{"compound": "MnGe4", "space_group": "Im-3m", "method": "PBEsol+DMFT", "largest screened d-shell local moment in the paramagnetic phase [μ_B]": 1.868, "largest instantaneous d-shell moment m_inst [μ_B]": 2.514}
{"compound": "SnMg4S5", "space_group": "Immm", "method": "HSE06", "electron effective mass [m_e]": 0.36}
{"compound": "GeSn2", "space_group": "P3m1", "method": "HSE06", "density of states within about 0.4 eV of the Fermi energy [states/eV per atom]": 0.076}
{"compound": "CuAl2-type NiTa2", "system": "+3% biaxial strain in the (001) plane", "method": "EAM (force field)", "remark": "without LO-TO splitting", "highest-frequency Γ mode without LO–TO splitting [cm-1]": 326}
{"compound": "SnNiCu2", "space_group": "P4/mmm", "method": "MACE-MPA-0 (machine-learned potential)", "ΔE_f [eV atom⁻¹]": -0.05, "experimental value": "SnNiCu2 (alloy, Fm-3m): formation enthalpy = -56.39 kJ/mol (298 K, tin solution drop calorimetry)"}
{"compound": "Li3TaO4 (lithium orthotantalate)", "space_group": "C2/m", "system": "+2% biaxial strain in the (001) plane, other dimensions held", "method": "DSH", "computed E_g^dir [eV]": 5.818, "experimental value": "unstrained Li3TaO4 (alloy, Fm-3m): smallest direct gap = 4.95 eV (diffuse reflectance)"}
{"compound": "Al3Li", "space_group": "Cmmm", "system": "on the lattice of ZnAl3", "method": "LDA", "density of states within about 0.2 eV of the Fermi energy [states/eV per atom]": 0.387, "avg. Fermi velocity v_F [10⁵ m/s]": 10.75}
{"compound": "YRhPtPd", "space_group": "Pmmm", "method": "HSE06", "computed band-gap energy [eV]": 0.00}
{"compound": "B4 zinc oxide", "method": "rigid-ion Morse (force field)", "atomic volume [Å³ per atom]": 11.6, "experimental value": "volume = 11.90 Å³/atom (293 K, diffraction)"}
{"compound": "ZnInScSe3", "space_group": "Cmcm", "method": "PET-OMAD-S (machine-learned potential)", "remark": "without LO-TO splitting", "highest-frequency Γ mode without LO–TO splitting [cm-1]": 258}
{"compound": "Cu2SrTe2", "space_group": "I4/mmm", "system": "+1.2% uniaxial strain along [100]", "method": "HSE12s+SOC", "computed band-gap energy [eV]": 1.03}
{"compound": "TiCdBr6", "space_group": "R-3", "method": "BEEF-vdW", "remark": "without LO-TO splitting", "highest-frequency Γ mode without LO–TO splitting [cm-1]": 209}
{"compound": "CsRbK4Te2H2", "space_group": "I4/mmm", "system": "-4.5% uniaxial strain along [110], other dimensions held", "method": "AM05", "ΔE vs. the undeformed cell [meV atom⁻¹]": 7.544, "σ_uniaxial (tensile > 0) [GPa]": -1.724}
{"compound": "In2HgSrGe", "space_group": "I4mm", "method": "PET-MAD-S 1.6 (machine-learned potential)", "remark": "without LO-TO splitting", "highest-frequency Γ mode without LO–TO splitting [cm-1]": 179}
{"compound": "Sr2AsI", "space_group": "R-3m", "method": "r2SCAN", "lowest ω_opt(Γ) (< 0 if imaginary) [cm-1]": 57.07}
{"compound": "TiV3Ru4", "space_group": "P4/mmm", "method": "MACE-MPA-0 (machine-learned potential)", "atomic volume [Å³ per atom]": 13.8}